Simulation summary

r²SCAN run on SnMgLi2S4 [I-4] finished: V/N = 22.3 Å3/atom
r²SCAN run on ordered Cs1.5Na0.5BeF4 [P-3m1] finished: V/N = 17.1 Å3/atom
r2SCAN+U run on lithium metaarsenate [R3c] finished: V/N = 8.5 Å3/atom [lab value: LiAsO3 (R-3): volume 9.48 Å³/atom (diffraction)]
r²SCAN run on cesium tetrafluoroborate [I4_1/amd] finished: V/N = 17.0 Å3/atom [lab value: CsBF4 (Pnma): volume 18.12 Å³/atom (diffraction)]
r²SCAN run on ScLiS2 [R-3m] finished: V/N = 17.9 Å3/atom
vdW-DF3-opt2 run on rubidium hexabromostannate [C2/m] finished: V/N = 33.1 Å3/atom
GGA-PBE run on ZnCuNdP2 [P3m1] finished: V/N = 18.9 Å3/atom
HSEsol run on Ba2SiTeS3 [P2_1/m] finished: V/N = 29.2 Å3/atom
r2SCAN+rVV10 run on YKSiSe4 [C2/m] finished: V/N = 31.0 Å3/atom
GGA-PBE run on cubic lutetium dihydride finished: V/N = 10.5 Å3/atom [lab value: volume 10.62 Å³/atom (diffraction)]
r2SCAN+rVV10 run on Bi2ThK2 [R-3m] finished: V/N = 40.1 Å3/atom
r2SCAN+U run on dicalcium ferrite [P4mm] finished: V/N = 12.2 Å3/atom [lab value: Ca2Fe2O5 (Pnma): volume 12.38 Å³/atom (diffraction)]
GGA-PBE run on GaNiNd [Pnma], non-spin-polarized finished: V/N = 19.4 Å3/atom
r2SCAN+rVV10 run on MoCrNa2N4 [I-4] finished: V/N = 14.0 Å3/atom
r²SCAN run on high-temperature tetragonal NiLa2O4 finished: V/N = 13.4 Å3/atom [lab value: volume 13.61 Å³/atom (diffraction)]
GGA-PBE run on NaIrO3 [Cmcm] finished: V/N = 11.7 Å3/atom
r²SCAN run on W4TaC5 [R-3m], non-spin-polarized finished: V/N = 10.5 Å3/atom
r²SCAN run on Be4Pt4Ca [I4/mmm] finished: V/N = 13.8 Å3/atom
GGA-PBE run on Zn3Ni4La2 [R-3m] finished: V/N = 16.8 Å3/atom
GGA-PBE run on cerium monotelluride [Cmcm] finished: V/N = 31.2 Å3/atom [lab value: CeTe (Fm-3m): volume 31.95 Å³/atom (diffraction)]
r²SCAN run on Tl4OCNCl3 [Cm] finished: V/N = 27.0 Å3/atom
r²SCAN run on SnMgSr [Pnma] finished: V/N = 29.6 Å3/atom [lab value: volume 29.35 Å³/atom (diffraction)]
r2SCAN+rVV10 run on H2SeO3 [P-1] finished: V/N = 11.4 Å3/atom
r²SCAN run on Mg3Sn [Pm-3m] finished: V/N = 22.1 Å3/atom